Calculated properties

Q: What does GGA-PBEsol give for Ni3Ag (I4/mmm)?
A: The average volume per atom is 11.9 A^3/atom.

Task: estimate the GGA-PBEsol result for Ni3In (P63/mmc) (+4.5% biaxial strain in the (0001) plane).
Answer: average volume per atom 13.2 A^3/atom

Q: What does GGA-PBEsol give for Co3Cu3Sn2 (Pmmm) (-1% uniaxial strain along [010])?
A: The average volume per atom is 12.8 A^3/atom.

Q: What does r2SCAN meta-GGA give for CsKWBr6 (F-43m)?
A: The average volume per atom is 32.9 A^3/atom.

Measurements on C4H12Al2B12Cl12 (P21/c) at ambient pressure find a volume of 15.47 Å³/atom (100 K, diffraction).
Q: What does r²SCAN+D3(BJ) give for C4H12Al2B12Cl12 (P21/c) (at 2 GPa)?
A: The average volume per atom is 13.3 A^3/atom.

Q: What does PET-OMat-S (machine-learned potential) give for potassium hexafluororuthenate(V) (R-3)?
A: The average volume per atom is 16.0 A^3/atom.

Q: What does GGA-PBEsol give for Pu2Au2In (P4/mbm) (remark: not the ground state)?
A: The average volume per atom is 23.5 A^3/atom.

Q: What does GGA-PBEsol give for Ba3Lu2Se6 (I4/mmm)?
A: The average volume per atom is 31.9 A^3/atom.

Task: estimate the HSE06 hybrid DFT result for Ta4Mo3Ir (Pmmm) (+1.6% isotropic strain within the (001) plane).
Answer: average volume per atom 16.6 A^3/atom

Task: estimate the optB88-vdW result for MgIrRhAl (F-43m) (+1% isotropic strain within the (001) plane).
Answer: average volume per atom 14.5 A^3/atom

When unstrained VRh (P4/mmm) is measured, the volume is 13.58 Å³/atom (diffraction).
Q: What does r2SCAN meta-GGA give for VRh (Cmmm) (-1% biaxial strain in the (001) plane)?
A: The average volume per atom is 13.3 A^3/atom.

Q: What does GGA-PBEsol give for Mo3V (Cmcm)?
A: The average volume per atom is 14.7 A^3/atom.